Task: estimate the PW91 result for GaAs.
Answer: volume 23.9 Å³/atom
Experimentally, it has a volume of 22.59 Å³/atom (diffraction).

Task: estimate the GFN1-xTB (tight binding) result for Ge7C in P-43m.
Answer: volume 21.3 Å³/atom

Q: What does DFT-PBEsol give for Ga5AlN6 in P31m?
A: The volume is 11.2 Å³/atom.

Q: What does DFT-PBEsol give for HfZrTa2O8 in I-4?
A: The volume is 10.8 Å³/atom.

Task: estimate the MACE-MPA-0 (machine-learned potential) result for In2AlSb3 in I-4m2.
Answer: volume 33.8 Å³/atom

Task: estimate the PBE+D3(BJ) result for trigonal Te.
Answer: volume 31.9 Å³/atom
Measurements on it find a volume of 33.77 Å³/atom (diffraction).

Task: estimate the PW91 result for HgIn2Se4 in C2.
Answer: volume 30.3 Å³/atom
When HgIn2Se4 (I-4) is measured, the volume is 28.00 Å³/atom (diffraction).

Q: What does PET-OMat-S (machine-learned potential) give for HfNbN2 in P-3m1?
A: The volume is 11.3 Å³/atom.

Task: estimate the PBEsol+D3 result for Be2BrCl3 in Cm.
Answer: volume 21.9 Å³/atom

Q: What does SevenNet-l3i5 (machine-learned potential) give for W2MoSi6 in C222?
A: The volume is 13.6 Å³/atom.

Q: What does r²SCAN+D3(BJ) give for BiSbTe3 in P2/m?
A: The volume is 33.9 Å³/atom.

Task: estimate the r²SCAN+rVV10 result for AlBr3 in C2/m.
Answer: volume 26.9 Å³/atom
Experiment gives AlBr3 (P21/c) a volume of 34.16 Å³/atom (293 K, diffraction).